Simulation summary

orthorhombic stannous selenide (space group Pnma)
functional: GW (G0W0@PBE)
remark: doubtful: the k-points may have missed a band edge, or a crossing of bands
calculated minimum vertical band gap: 1.163 eV
lab value: smallest direct gap = 1.05 eV (orthorhombic layered Pmcn, 300 K, polarised white-light reflection/transmission)

Sb4Se5S, 2D sheet, +1.6% in-plane uniaxial strain perpendicular to the shortest lattice vector, other dimensions fixed
functional: PBE0@PBE
calculated minimum vertical band gap: 2.288 eV

GeSi3O8 (space group P3)
functional: HSE06+D3(BJ)
calculated minimum vertical band gap: 6.674 eV

wurtzite BAs (space group P63mc)
functional: PBE
calculated minimum vertical band gap: 2.178 eV
lab value: BAs (zinc blende, F-43m): smallest direct gap = 4.12 eV (300 K, spectroscopic ellipsometry)

Ba2ZrPbO6 (space group P4/mmm), +1% [001] uniaxial strain
functional: PBE
calculated minimum vertical band gap: 0.651 eV

BST 50/50 (space group Fm-3m)
functional: B3LYP
calculated minimum vertical band gap: 3.640 eV
lab value: BaSrTi2O6 (alloy, Pm-3m): smallest direct gap = 3.96 eV (film, optical transmittance)

NaAg3Li4S4 (space group P-43m), +2% isotropic strain within the (001) plane
functional: PBE
calculated minimum vertical band gap: 0.955 eV

In3Al2GaSe6, 2D sheet
functional: LDA
calculated minimum vertical band gap: 1.494 eV